First-principles data

tetragonal PdAu2Zn (space group P4/mmm, No. 123) | DFT (PBEsol) | phonon-limited resistivity at 300 K along the best direction: 6.99 μΩ cm | ratio of the highest to the lowest resistivity by direction: 1.97 | phonon-limited resistivity at 77 K by Ziman's formula: 1.73 μΩ cm | rise of the phonon-limited resistivity with temperature at 300 K: 0.34 % per K | Drude lifetime of the electrons at 300 K: 27.6 fs | plasma energy in PBEsol: 4.60 eV
LiCa2CuSb4 (space group I-4m2) | r2SCAN+rVV10 | formation energy: -0.6 eV/atom
cubic Rb2NaGaF6 (space group Fm-3m, No. 225) | r2SCAN meta-GGA | static dielectric constant: 6
Rb2HfS3 (space group Cmcm), gap: G0W0 | the Bethe-Salpeter equation (on r2SCAN's bands, from G0W0's gap) | computed photon energy of the first bright exciton (counted from G0W0's gap): 2.95 eV
hexagonal RbPb(CO3)F (space group P-6m2, No. 187) | G₀W₀@r2SCAN | computed excess of the least direct gap over the band gap by G0W0, before the exciton: 0.46 eV
KLi(NO3)2 (space group P-4) | r2SCAN meta-GGA | formation energy: -1.0 eV/atom
trigonal LaMg2Sb2 (space group P-3m1, No. 164) | r2SCAN meta-GGA | formation energy: -0.9 eV/atom
Li2InAl (space group F-43m) | r2SCAN meta-GGA | density: 3.65 g/cm³ | cohesive energy: 2.56 eV/atom | states at Fermi level: 0.134 per eV per atom
monoclinic Cs3Sn2H4F7 (space group C2/m, No. 12) | r2SCAN+rVV10 | computed least direct gap: 5.49 eV
Pt4SnSe6 (space group P3m1) | HSE06 hybrid DFT | volume: 25 Å³/atom
HfWAs4 (space group Cm) | r2SCAN+rVV10 | volume: 18 Å³/atom
K2Be2TeS4 (space group Cccm) | r2SCAN meta-GGA | electronic permittivity: 5.57
triclinic NaSbBr2F2 (space group P-1, No. 2) | r2SCAN meta-GGA | density: 4.17 g/cm³ | energy above competing phases: 7 meV/atom | cohesive energy: 3.21 eV/atom
orthorhombic CsAgICl (space group Cmc2_1, No. 36) | HSE06 hybrid DFT | computed band gap: 3.6 eV
monoclinic ThTe2I2 (space group C2/m, No. 12) | r2SCAN meta-GGA | mean electron effective mass: 0.36 m_e
tetragonal SrCd2In2 (space group I4/mmm, No. 139) | DFT (PBEsol) | lowest optical vibration at Γ: 53 cm⁻¹ | highest vibration at Γ, without the longitudinal shift: 166 cm⁻¹ | frequency of Sr in step with its own copies: 80 cm⁻¹
CaZnTi2O6 (space group P42/nmc) | r2SCAN meta-GGA | density: 4.70 g/cm³ | energy above competing phases: 15 meV/atom | cohesive energy: 6.04 eV/atom
cubic nickel(II) oxide (space group Fm-3m, No. 225) | r2SCAN meta-GGA | formation energy: -1.2 eV/atom; vs experiment: formation enthalpy -240 kJ/mol (rock salt)
cubic thallium indium diselenide (space group Fd-3m, No. 227) | r2SCAN+rVV10 (remark: without LO-TO splitting) | highest zone-center phonon frequency: 169 cm-1
Sc3Cd3CN (space group P3m1) | r2SCAN+rVV10 | width of the hyperbolic range of photon energy: 0.45 eV | chroma C*: 0.00 | lightness L*: 82 | redness a*: 0.00 | yellowness b*: 0.00 | least plasma energy over polarisations: 1.04 eV
monoclinic LiSbSe2 (space group C2/c, No. 15) | HSE06 hybrid DFT | computed band gap: 0.3 eV
triclinic VMoO5(OH) (space group P1, No. 1) | r2SCAN meta-GGA | density: 3.75 g/cm³ | cohesive energy: 5.31 eV/atom
trigonal Y3RuAs2 (space group P-3m1, No. 164) | r2SCAN meta-GGA (remark: the magnetic order is undecided) | net magnetic moment: 0.0 μB/atom
orthorhombic BaSr2Br5Cl (space group Amm2, No. 38) | r2SCAN meta-GGA | volume: 31 Å³/atom
tetragonal NaWO2N (space group I4cm, No. 108) | HSE06 hybrid DFT | computed least direct gap: 2.03 eV
PbTiS2 (space group R-3m) | DFT (PBEsol) | resistivity at 300 K of a square wire 8 nm wide: 35.0 μΩ cm
KCrH3 (space group Pm-3m) | r2SCAN+rVV10 | density: 2.70 g/cm³ | cohesive energy: 2.51 eV/atom | states at Fermi level: 0.113 per eV per atom
hexagonal LaPd5 (space group P6/mmm, No. 191) | DFT (PBEsol) | phonon-limited resistivity at 300 K along the best direction: 34.11 μΩ cm | ratio of the highest to the lowest resistivity by direction: 1.23 | phonon-limited resistivity at 77 K by Ziman's formula: 8.30 μΩ cm | rise of the phonon-limited resistivity with temperature at 300 K: 0.34 % per K | Drude lifetime of the electrons at 300 K: 7.9 fs | plasma energy in PBEsol: 4.00 eV
rhombohedral TlNdTe2 (space group R-3m, No. 166) | r2SCAN+rVV10 | formation energy: -1.3 eV/atom
monoclinic In4Se5 (space group Pm, No. 6) | r2SCAN meta-GGA | net magnetic moment: 0.0 μB/atom
hexagonal strontia (space group P6_3/mmc, No. 194) | r2SCAN meta-GGA | electronic permittivity: 3.57 | lowest optical vibration at Γ: 68 cm⁻¹ | highest vibration at Γ, with the longitudinal shift: 478 cm⁻¹ | mean frequency of the polar vibrations: 227 cm⁻¹; vs experiment: SrO (Fm-3m): electronic permittivity 3.46
RbRuAs (space group P4/nmm) | r2SCAN meta-GGA | phonon-limited resistivity at 300 K along the best direction in r2SCAN: 26.42 μΩ cm